Calculated properties

LaNi2B2C (I4/mmm) by DFT (r2SCAN) -> energy of formation -0.47 eV/atom
InN (F-43m) by r²SCAN+rVV10 -> energy of formation -0.14 eV/atom; vs experiment: InN (P63mc): formation enthalpy -4.2 kcal/mol (298 K)
MoB (I4₁/amd) by DFT (r2SCAN) -> energy of formation -0.52 eV/atom; vs experiment: formation enthalpy -104 kJ/mol (at 298 K)
NaB₂N₂ (Pmc2₁) by r²SCAN+rVV10 -> energy of formation -1.04 eV/atom